{"compound": "anhydrite (calcium sulfate)", "system": "uniaxial strain ε = +1.6% along [100]", "method": "r2SCAN", "lattice constant a [Å]": 7.110, "lattice constant b [Å]": 6.186, "lattice constant c [Å]": 7.006, "density [g/cm³]": 2.934, "mean distance to the nearest neighbour [Å]": 1.621, "shortest distance from S to its first shell of neighbours [Å]": 1.475, "measured": "CaSO4 (Cmcm): a = 6.993, b = 6.241, c = 7.001 Å (diffraction, on the paper's own axes); unstrained CaSO4 (anhydrite, Cmcm): density 2.98 g/cm³ (specific gravity)"}